How well do first-principles methods describe Al2Sn(BO3)2F2 (I41/amd)?

Volume: calculated: DFT (r2SCAN) 13.95 Å³/atom; hybrid DFT (HSE06) 13.94 Å³/atom | experiment: 13.78 Å³/atom (296 K, diffraction)